Calculated properties

We ran SOGGA on Y₂Co₄Si₃P (P4mm) (alternating spin-up and spin-down (100) planes) and found that its calculated band-gap energy is 0.00 eV.

When RbCo₃O₆ (C2/m) is calculated with DFT-LDA, the total magnetic moment per atom is 0.20 μB per atom.

We ran PET-OMat-S (machine-learned potential) on InGaP₂ (P3m1) ((0001) in-plane biaxial strain of +0.75%) and found that its elastic strain energy is 1.162 meV/atom and its mean biaxial stress (tension positive) is 1.067 GPa.

When Zr₂PtNi₃In₂ (P-4m2) is calculated with SevenNet-0 (machine-learned potential) (remark: doubtful: it relaxed to a cell whose proportions differ from the given one's by over 8%), the ΔE_f is -0.53 eV atom⁻¹.

When scrutinyite (PbO₂) (-2.4% strain applied along the [100] axis) is calculated with BEEF-vdW, the volume per atom is 14.6 Å3/atom. In the lab, unstrained PbO2 (Pbcn) shows a volume of 13.49 Å³/atom (diffraction).

We ran MS0 on Ni₂HfGe₂ (I4/mmm) and found that its electronic density of states near the Fermi level (within about 0.2 eV) is 0.499 states/eV per atom.

When Sr₄Ru₂CoNiSi₄ (Fmm2) is calculated with DFT (PBEsol), the electronic density of states near the Fermi level (within about 0.4 eV) is 0.577 states/eV per atom.

We ran DFT-LDA on VNi₂Te₆ (C2/m) and found that its electronic density of states near the Fermi level (within about 0.2 eV) is 0.605 states/eV per atom, its spin polarization near E_F is 34.66 % and its max. atomic spin moment m_s is 1.973 μB.